First-principles data

crystal & space group & case & method & remark & calculated electronic band gap [eV] & measured \\
\hline
Ba2TiSnO6 & P4/mmm & constrained to the Ba2ZrSnO6 lattice & PBE0 & - & 3.54 & - \\
Nb4Al & Fmmm & uniaxially strained by +1.5% along [001] & LDA (VWN) & - & 0.00 & - \\
TlVF8 & Amm2 & -1% uniaxial strain along [001] & HSE06 & - & 3.18 & - \\
TiSnPtSe6 & P312 & at 2 GPa & B3LYP & doubtful & 0.85 & - \\
Ge9Si7 & P3m1 & - & LDA & - & 0.31 & - \\
U2Pt2Sn & P4/mbm & - & HSE06 & - & 0.00 & U2Pt2Sn (P42/mnm): band gap = 0 eV (a metal, no gap) \\
Cd3Be2Se4Te & Imm2 & - & PBE0-1/3 & - & 2.76 & - \\
IrSn2 & Fm-3m & -1.5% (110) biaxial strain & HSE06 & - & 0.00 & unstrained IrSn2 (Fm-3m): band gap = 0 eV (a metal, no gap) \\